When rhombohedral Ag2MgSr (R-3m, No. 166) is calculated with GGA-PBEsol, the DOS near EF (about ±0.2 eV) is 0.470 states/eV per atom, the avg. Fermi velocity vF is 7.342 10⁵ m/s, the Hill shear modulus is 19.33 GPa, the Hill Young's modulus EH is 49.50 GPa, the elastic stiffness coefficient c11 is 82.08 GPa and the elastic stiffness coefficient c12 is 36.21 GPa.
We ran GGA-PBEsol on tetragonal InFe2MoN (P4/mmm, No. 123) and found that its polycrystalline transverse sound velocity is 3.562 km/s and its ΘD (elastic) is 510.8 K.
We ran MS-PBEl on TaMoVCrC2 (P4mm) (+2% uniaxial strain along [110], other dimensions held) and found that its DOS near EF (about ±0.2 eV) is 0.515 states/eV per atom, its energy relative to the unstrained structure is 8.320 meV atom⁻¹ and its uniaxial stress (+ tensile, − compressive) is 11.34 GPa.
When hexagonal IrCsTe2 (P6_3/mmc, No. 194) is calculated with B3LYP, the min. optical phonon freq. at Γ (imag. as negative) is 22.45 cm⁻¹.
When Zr4CN2 (I4/mmm) is calculated with r²SCAN, the atomic volume is 14 Å3/atom.
When tetragonal RuDyAsO (P4/nmm, No. 129) is calculated with HSE, the DOS near EF (about ±0.2 eV) is 0.172 states/eV per atom, the spin polarisation in the vicinity of the Fermi level is -0.98 % and the largest atomic spin magnetic moment is 4.936 μB. In the lab, RuDyAsO (Pmmn) shows an ordered moment of 7.6 μB (for Dy, give or take 0.1, at 1.5 K, by neutron diffraction, on a polycrystal).
We ran HSEsol on NiGaO3 (P63/mmc) (+1% biaxial strain in the (11-20) plane) (remark: doubtful) and found that its computed band gap is 1.8 eV.
We ran PBEsol+D3 on tetragonal AuNa2H5 (I4mm, No. 107) and found that its min. optical phonon freq. at Γ (imag. as negative) is 126.3 cm⁻¹.
When monoclinic Nb2Sc5O12 (C2/m, No. 12) (-0.5% equibiaxial strain in (100)) is calculated with r²SCAN, the first-shell Sc bond distance (max.) is 2.385 Å and the strain perpendicular to the (100) plane is 0.460 %.
We ran r²SCAN on orthorhombic RuWV4 (Cmmm, No. 65) (-2% equibiaxial strain in (001)) and found that its atomic volume is 13 Å3/atom.
When monoclinic AlInBP3 (Cm, No. 8) (cell parameters taken from InAlBAs3) is calculated with GW (G₀W₀@PBEsol), the computed Eg^dir is 1.501 eV.
When Ba3SrO4 (Cmmm) is calculated with r²SCAN (remark: without LO-TO splitting), the top zone-centre optical mode is 416 cm⁻¹.
We ran r²SCAN on Pd2InHf (P4/mmm) (remark: without LO-TO splitting) and found that its top zone-centre optical mode is 164 cm⁻¹.
We ran r²SCAN on monoclinic SrBa4N2S2 (C2/m, No. 12) and found that its atomic volume is 29 Å3/atom.
When PbFCl-type LaSF is calculated with r²SCAN, the elastic stiffness coefficient c33 is 140.3 GPa, the elastic stiffness coefficient c44 is 49.76 GPa, the isotropic Poisson ratio (VRH) is 0.292, the isotropic aggregate VP is 5.415 km/s, the polycrystalline transverse sound velocity is 2.934 km/s and the ΘD (elastic) is 365.0 K.
When orthorhombic ordered Mg0.5Zn0.5O (Cmmm, No. 65) (at a pressure of 3 GPa) is calculated with GGA-PBEsol, the atomic volume is 12 Å3/atom.
When pyrochlore Zr2Lu2O7 is calculated with r²SCAN, the computed Eg^dir is 2.894 eV.
We ran PET-OMat-S (machine-learned potential) on In2GaP2Sb (P3m1) (remark: without LO-TO splitting) and found that its top zone-centre optical mode is 307 cm⁻¹.
We ran r²SCAN on orthorhombic NiTiHfSi3 (Amm2, No. 38) and found that its unit cell dimension a is 3.587 Å, its b lattice parameter is 3.719 Å, its c-axis lattice parameter is 13.35 Å, its density ρ is 6.889 g/cc and its mean nearest-neighbour (NN) spacing is 2.515 Å.
When orthorhombic Al2GaInSb4 (Amm2, No. 38) is calculated with GGA-PBEsol, the atomic volume is 30 Å3/atom.
When hexagonal WN (P-6m2, No. 187) is calculated with r²SCAN+rVV10, the atomic volume is 10 Å3/atom. As measured, it has a volume of 10.23 Å³/atom (diffraction).
When half-Heusler SnRhTa is calculated with r²SCAN, the atomic volume is 19 Å3/atom.
When Na2HPS4 (P1) is calculated with PET-MAD-S 1.6 (machine-learned potential), the E_form is -0.8 eV atom⁻¹.
We ran r²SCAN on Au2GeSe2Te (Imm2) and found that its computed band gap is 0.0 eV.